Crystal  Space group  Case  Method  Average volume per atom [A^3/atom]  experimental value
Na6AsPO8  P23  pressurized to 7.5 GPa  r2SCAN meta-GGA  11.9  -
MnPtNi2  Pmm2  -  DFT (PBEsol)  12.3  -
TiNbO4  Pca21  -  MACE-MPA-0 (machine-learned potential)  11.9  -
W2SSeTe2  P3m1  +3% biaxial strain in the (0001) plane  rev-vdW-DF2  23.3  -
ZrNbTi2O8  C222  +2.4% biaxial strain parallel to (010)  DFT (PBE)  13.1  -
Tb4Ni13C4  Cmmm  -  DFT (PBE)  12.9  -
RbWO3  Pm-3m  -  r2SCAN meta-GGA  12.5  -
Sc2PBr3  P4/mmm  -  DFT (PBE)  25.7  -
rock-salt LaAs  Fm-3m  -  DFT (PBEsol)  28.6  volume = 28.72 Å³/atom (diffraction)
Ag  Fm-3m  -  SCC-DFTB (tight binding)  19.3  volume = 17.05 Å³/atom (293 K, diffraction)
MnTe  P63/mmc  at 3 GPa  PET-OMat-S (machine-learned potential)  21.6  MnTe (P63/mmc) at ambient pressure: volume = 25.25 Å³/atom (diffraction)
SiSbI  P3m1  -  DFT-LDA  27.4  -
Ir11Ni  P-6m2  +1.2% uniaxial strain parallel to [1-100]  GFN1-xTB (tight binding)  15.2  -
ReC2  P6_3/mmc  -  PET-OMAD-S (machine-learned potential)  9.2  -
Ag2MgHgAs2S6  P1  -  DFT (PBEsol)  20.9  -
Nb2CoCuSn2  P3m1  +3% uniaxial strain parallel to [1-100]  PET-OMat-S (machine-learned potential)  17.3  -
La2Pd2Bi  P4/mbm  -  DFT (PBEsol)  24.5  -
SnSi5C6  P3m1  pressurized to 10 GPa  GFN1-xTB (tight binding)  11.1  -
TiMoSSe3  P3m1  -  PBE+D3(BJ)  19.6  -
PtNi3Si8  Cmmm  -  r2SCAN meta-GGA  13.8  -
K4Ni6AuSi2  R-3m  -  DFT (PBE)  19.8  -
ordered InP0.5As0.25Sb0.25  Pmm2  -  r2SCAN meta-GGA  28.6  -
CsRbClI  P4mm  -1.2% biaxial strain in the (001) plane  optB88-vdW  46.6  -
In4NPSb2  R3m  pressurized to 1 GPa  PET-MAD-S 1.6 (machine-learned potential)  26.8  -